Calculated properties

α-V2O5 in Pmmn, (010) surface, 11.7 Å film
functional: GGA-PBEsol
ionization potential (IP): 6.66 eV

alpha-Zr in P63/mmc, (11-20) surface, 6.4 Å film
functional: r2SCAN+rVV10
remark: doubtful: the cell's symmetry or starting geometry may have kept it from a lower structure
E_vac − EF: 3.31 eV
observed: Zr (P63/mmc): work function 4.05 eV (photoelectric measurement)

CdCl2 in R-3m, ultrathin sheet, 3 layers
functional: PBE+D3(BJ)
remark: doubtful
hole conductivity effective mass (directional harmonic mean): 4.734 m_0

CoNiSi4 in P4/mmm
functional: GGA-PBEsol
remark: doubtful
density of electronic states g(E) within roughly 0.4 eV on either side of the Fermi level: 0.200 states/eV per atom

GaIn3P4 in P3m1, neutral missing phosphorus atom (site 3 of 8), 48-atom cell
functional: r2SCAN meta-GGA
remark: doubtful: the moment doesn't fit the electron count, so bands are partly filled on this k-mesh
M_tot per cell: 0.778 Bohr magnetons
maximum site-projected spin moment: 0.109 Bohr magnetons

tetragonal gamma-AlLiO2, neutral native oxygen interstitial, 32-atom cell, from the pure elements
functional: MACE-MPA-0 (machine-learned potential)
E_f: 1.38 eV

HfSeTe in P3m1, ultrathin sheet, 3 layers
functional: PBE+D3(BJ)
mean nearest-neighbour distance: 2.737 Å
vertical distance between the top and bottom atoms: 16.15 Å
mean layer spacing: 6.385 Å

HfNiSi(110) surface in F-43m, 8.1 Å film
functional: PET-OMat-S (machine-learned potential)
surface energy σ: 2.22 J m⁻²

N2TaW(11-20) surface in P3m1, 6.1 Å film
functional: GGA-PBE
CBM depth below vacuum: 3.86 eV

Ti2N2O in Cmc21, (010) surface, 9.1 Å film
functional: GGA-PBE
ionization potential (IP): 4.71 eV

LaCu3Ni2 in Cmmm
functional: DFT-LDA
theoretical band gap: 0.00 eV
observed: LaCu3Ni2 (Haucke compound, P6/mmm): band gap 0 eV (a metal, no gap)

CdSSeZn(11-20) surface in R3m, 4.1 Å film
functional: HSE06@PBE
CBM depth below vacuum: 3.50 eV

AlB3In2N6 in P31m
functional: DFT-LDA
average volume per atom: 9.3 A^3/atom

HfZrAu4 in C2/m, (100) surface, 4.4 Å film
functional: GGA-PBEsol
surface energy σ: 1.58 J m⁻²

SSeZr in P6_3mc, phosphorus substitutional on sulfur, 1 in 8
functional: r2SCAN+D3(BJ)
remark: doubtful
density of electronic states g(E) within roughly 0.4 eV on either side of the Fermi level: 0.243 states/eV per atom

SSe in C2, neutral selenium-on-sulfur antisite defect (site 2 of 2), 24-atom cell
functional: PBE0@PBE
theoretical maximum gap around the Fermi energy: 2.382 eV
theoretical ε(lowest unoccupied) − ε(highest occupied): 2.382 eV

monoclinic O2Zr in P2_1/c
functional: SevenNet-0 (machine-learned potential)
E_form: -3.38 eV per atom
observed: formation enthalpy -1080 kJ/mol, or -3.73 eV/atom (monoclinic, 298 K)

AlAs6GaIn4 in P3m1, silicon substitutional on indium (site 3 of 4), 1 in 12
functional: GGA-PBEsol
remark: doubtful: it includes the strain energy of another functional's geometry
energy of substitution: 0.72 eV

SeTe2Zn3 in P3m1
functional: RPBE
theoretical minimum vertical band gap: 0.855 eV

MoSi2-type CuHf2
functional: GGA-PBE
density of electronic states g(E) within roughly 0.2 eV on either side of the Fermi level: 0.478 states/eV per atom
⟨vF⟩: 4.263 10⁵ m/s

TiSiO4 in Cmmm, (010) surface, 12.7 Å film
functional: GGA-PBE
surface energy σ: 0.84 J m⁻²

AlHf2N3Ti2 in P6_3/mmc, arsenic substitutional on nitrogen (next to 6 Hf), 16.7% As
functional: r2SCAN meta-GGA
density of electronic states g(E) within roughly 0.4 eV on either side of the Fermi level: 0.343 states/eV per atom

AgInNi(100) surface in I4mm, 9.4 Å film
functional: DFT-LDA
E_vac − EF: 4.40 eV

Cd2S2SeZn in Imm2
functional: PET-OMat-S (machine-learned potential)
average volume per atom: 25.2 A^3/atom